Computed values

With DFT (PBE), we obtain for Ag3In3SnSb (Pmm2) (remark: doubtful: it includes the strain energy of another functional's geometry) an E_f of 0.1 eV per atom.
Calculations on AlN6Sc5 (No. 155) with DFT-LDA (remark: doubtful: it includes the strain energy of another functional's geometry) yield an E_f of -2.1 eV per atom.
Calculations on HfTiO4 (C2/m) (C2/m order with 25% unlike pairs) with MACE-MPA-0 (machine-learned potential) yield an E_f of -3.5 eV per atom. Measurements on HfTiO4 (orthorhombic alpha-PbO2 type, disordered, Pbcn) find a formation enthalpy of -2034 kJ/mol (powder, 298 K, oxide-melt solution calorimetry with tabulated oxide enthalpies).
With DFT-LDA, we obtain for AuIn2Ni (No. 10) an E_f of -0.2 eV per atom.
With DFT (PBEsol), we obtain for AlAs2Ga2P (No. 156) an E_f of -0.4 eV per atom.
With PET-MAD-S 1.6 (machine-learned potential), we obtain for ordered SnS1.5Se0.5 (No. 156) (remark: doubtful: it includes the strain energy of another functional's geometry) an E_f of -0.5 eV per atom.
With DFT (PBE), we obtain for C6Co8Sr3 (No. 69) an E_f of 0.2 eV per atom.
Calculations on CdPb2SeTe2 (No. 164) with r2SCAN+SOC yield an E_f of -0.5 eV per atom.
Calculations on C4HfSiTa6 (No. 187) with PW91 (remark: doubtful: it includes the strain energy of another functional's geometry) yield an E_f of -0.5 eV per atom.
With PET-OMat-S (machine-learned potential), we obtain for Fe2Pd (No. 69) an E_f of 0.0 eV per atom.
Calculations on ordered ZnS0.75Se0.25 (No. 156) with DFT (PBEsol) yield an E_f of -0.8 eV per atom.
Calculations on ordered Hg0.5Zn0.5S0.75Se0.25 (No. 156) with PET-OMat-S (machine-learned potential) yield an E_f of -0.4 eV per atom.
Calculations on CGeSiSn (No. 25) with optB88-vdW yield an E_f of 0.5 eV per atom.
Calculations on AlCu3 (No. 194) with WC (remark: doubtful: it includes the strain energy of another functional's geometry) yield an E_f of -0.2 eV per atom. Experimentally, AlCu3 (phase not stated) has a formation enthalpy of -0.182 eV/atom (298 K).
Calculations on ordered In0.5Ga0.25Al0.25P (No. 156) with r2SCAN+D3(BJ) (remark: doubtful: it includes the strain energy of another functional's geometry) yield an E_f of -0.4 eV per atom.
Calculations on BaSrZr2O6 (Imm2) with MACE-MPA-0+D3(BJ) (machine-learned potential) yield an E_f of -3.5 eV per atom.
Calculations on BaCaF4 (R-3m) with DFT-LDA (remark: doubtful: it includes the strain energy of another functional's geometry) yield an E_f of -4.1 eV per atom.
With DFT (PBEsol), we obtain for AlInSe3 (No. 194) an E_f of -0.6 eV per atom.
With revTPSS, we obtain for SiC7 (P-43m) an E_f of 0.4 eV per atom.
With AM05, we obtain for Cu3Sb2Sn2 (No. 8) (remark: doubtful: it includes the strain energy of another functional's geometry) an E_f of 0.0 eV per atom.
Calculations on ordered GeS0.2Se0.4Te0.4 (No. 8) with revTPSS (remark: doubtful: it includes the strain energy of another functional's geometry) yield an E_f of -0.2 eV per atom.
Calculations on Co3Cu3FeNb (No. 115) with DFT (PBEsol) yield an E_f of 0.1 eV per atom.
With MACE-MPA-0 (machine-learned potential), we obtain for AlCoCuTi (No. 47) an E_f of -0.3 eV per atom.
With DFT (PBE), we obtain for Sc4Te3 (No. 166) an E_f of -0.9 eV per atom.